DFT results

Calculations on NaBaVF6 (P312, no. 149) (-0.5% biaxial strain in the (0001) plane) with DFT-HSE06 yield a mean atomic volume of 16.5 Å³/atom. With HISS, we obtain for TaP (I41md, no. 109) a calculated bandgap energy of 0.00 eV. Measurements on it find a band gap of 0 eV (metallic, no gap). With DFT-HSE06, we obtain for Ti6SiC2 (P-6, no. 174) (remark: doubtful: it includes the strain energy of another functional's geometry) a ΔHf of -0.57 eV atom⁻¹. Calculations on SC16 GaAs (+2.4% biaxial strain in the (001) plane) with DFT-PBEsol yield a mean atomic volume of 21.4 Å³/atom. As measured, unstrained GaAs (F-43m) has a volume of 22.59 Å³/atom (diffraction).